Simulation summary

When ordered K0.5Rb0.5MnF3 (Fm-3m, No. 225) is calculated with DFT-PBEsol (remark: not the ground state), the magnetic moment per atom is 1.00 Bohr magnetons per atom.
We ran DFT-PBEsol on a (100)-cut slab of MnFeB2 (approximately 7 Å thick, indexed in the unit cell of the ordered structure) and found that its magnetic moment per atom is 0.78 Bohr magnetons per atom.
When a nanosheet of CrSiTe3 (chromium silicon telluride) (R-3, No. 148) (3L) is calculated with r2SCAN+rVV10, the magnetic moment per atom is 0.60 Bohr magnetons per atom.
When the (11-20) face of CoAg (P-6m2, No. 187) (slab thickness = 5.3 Å) is calculated with DFT-PBE, the magnetic moment per atom is 0.88 Bohr magnetons per atom.
We ran r2SCAN+rVV10 on the (110) face of Heusler MnNi2Sb (slab thickness = 4.2 Å) and found that its magnetic moment per atom is 1.29 Bohr magnetons per atom.
We ran HSE03 on a nanosheet of Cr3CoS4Br4 and found that its magnetic moment per atom is 0.75 Bohr magnetons per atom.
We ran DFT-PBE on a nanosheet of CrPt3Se8 (remark: not the ground state) and found that its magnetic moment per atom is 0.19 Bohr magnetons per atom.
When fcc nickel is calculated with WC, the magnetic moment per atom is 0.65 Bohr magnetons per atom. Experimentally, it has a saturation moment per atom of 0.6 μB (bulk value).
We ran DFT-PBE on MnRh (Pm-3m) and found that its magnetic moment per atom is 2.02 Bohr magnetons per atom.
We ran DFT (LDA) on Co2Ir2C (P4/mmm) and found that its magnetic moment per atom is 0.00 Bohr magnetons per atom.
We ran DFT-PBE on a (0001)-cut slab of Co (cobalt) (thickness ≈ 12 Å) and found that its magnetic moment per atom is 1.65 Bohr magnetons per atom.
When the (110) face of L10 FeNi (slab thickness = 7.0 Å) is calculated with AM05, the magnetic moment per atom is 1.70 Bohr magnetons per atom.
We ran RPBE on the (100) face of FeAlF5 (Immm, No. 71) (slab thickness = 3.6 Å) and found that its magnetic moment per atom is 0.57 Bohr magnetons per atom.
We ran DFT (LDA) on α-titanium(III) chloride and found that its magnetic moment per atom is 0.25 Bohr magnetons per atom.
When PrCuAl3 (I4mm) is calculated with DFT-PBEsol, the magnetic moment per atom is 0.42 Bohr magnetons per atom.
When VSn3O8 (Immm, No. 71) is calculated with AM05, the magnetic moment per atom is 0.08 Bohr magnetons per atom.
We ran DFT-r2SCAN on TiMnIr2Br12 (C2, No. 5) and found that its magnetic moment per atom is 0.31 Bohr magnetons per atom.
When NiPt (R-3m) is calculated with DFT-PBEsol, the magnetic moment per atom is 0.50 Bohr magnetons per atom. In experiments on NiPt (disordered, Fm-3m), the saturation moment per atom is 0.25 μB (disordered, vibrating sample magnetometer).
When the (001) face of Fe2CoO3 (I4/mmm, No. 139) (slab thickness = 19.0 Å) is calculated with DFT-PBEsol (remark: doubtful), the magnetic moment per atom is 1.83 Bohr magnetons per atom.
When the (100) face of RuFe2 (Fmmm, No. 69) (slab thickness = 5.7 Å) is calculated with DFT-PBE, the magnetic moment per atom is 1.78 Bohr magnetons per atom.
When the (001) surface of epsilon-FeSi (P213) (4.4 Å film) is calculated with DFT-HSE06, the magnetic moment per atom is 1.11 Bohr magnetons per atom.
When FeNiB (Ima2, No. 46) is calculated with DFT (LDA), the magnetic moment per atom is 0.76 Bohr magnetons per atom.
When Fe4Mn2CoPt (P4/mmm) is calculated with DFT-PBE, the magnetic moment per atom is 2.17 Bohr magnetons per atom.
When the (110) face of CoRu (P4/mmm, No. 123) (slab thickness = 10.8 Å) is calculated with DFT-PBE (remark: doubtful), the magnetic moment per atom is 0.40 Bohr magnetons per atom.
When the (100) surface of Mn2CuSn (Ama2) (4.3 Å film) is calculated with DFT-PBEsol, the magnetic moment per atom is 1.74 Bohr magnetons per atom.
When the (110) face of FeCo3B2 (Fmm2, No. 42) (slab thickness = 3.6 Å) is calculated with DFT-r2SCAN, the magnetic moment per atom is 1.15 Bohr magnetons per atom.
When quaternary Heusler RuFeCoSi is calculated with DFT (LDA), the magnetic moment per atom is 1.06 Bohr magnetons per atom. Measurements on it find a saturation moment per atom of 1.2 μB (5 K, isothermal magnetisation).
We ran DFT-PBE on TiTaO4 (Pmn21, No. 31) and found that its magnetic moment per atom is 0.07 Bohr magnetons per atom.
We ran DFT-PBEsol on FePtNi2 (Imma, No. 74) and found that its magnetic moment per atom is 1.15 Bohr magnetons per atom.
When the (11-20) face of Ti4CoAlN2 (P-6m2, No. 187) (slab thickness = 5.9 Å) is calculated with DFT-PBEsol, the magnetic moment per atom is 0.08 Bohr magnetons per atom.
We ran DFT-PBE on the (110) surface of TiWNi2 (P4/mmm) (3.7 Å film) and found that its magnetic moment per atom is 0.00 Bohr magnetons per atom.
We ran DFT (LDA) on Cu4SeSO10 (Cm, No. 8) and found that its magnetic moment per atom is 0.02 Bohr magnetons per atom.